{"formula": "rhombohedral Hf3Ge3N8", "sg": "#146", "xc": "DFT-PBEsol", "cell volume per atom [Å³/atom]": 13.2}
{"formula": "β-Ag2Te", "sg": "P21/c", "experiment": "volume 22.56 Å³/atom (297 K, diffraction)", "xc": "MACE-MPA-0 (machine-learned potential)", "cell volume per atom [Å³/atom]": 23.5}